[r2SCAN meta-GGA] ThWB4 in No. 65: magnetic moment per atom = 0.0 μ_B/atom
[HSE06 hybrid DFT] BaSiN2 in No. 64: theoretical energy band gap = 4.1 eV [measured: band gap = 4.1 eV (powder, diffuse reflectance)]
[r2SCAN meta-GGA] MgZnS2 in No. 33: formation energy = -1.3 eV/atom
[DD-RSH-CAM with spin-orbit coupling] Pb4Hf3TeO13 in No. 160: theoretical energy band gap = 3.0 eV
[r2SCAN meta-GGA] La2Mn2Si2N in C2/m: formation energy = -0.9 eV/atom
[HSE06, on the structure from r2SCAN+U, of the electrons alone, at long wavelengths] NaCu(SO4)F in No. 15: n_HSE06 = 1.601, HSE06 birefringence = 0.093
[HSE06 with spin-orbit coupling where it matters, averaged at 300 K, over all directions] Li4VO4F in Cc: average hole effective mass (HSE06) = 8.43 m_0
[r2SCAN meta-GGA] AgCuZnGeTe4 in No. 82: shear modulus = 22 GPa, tensile modulus = 57 GPa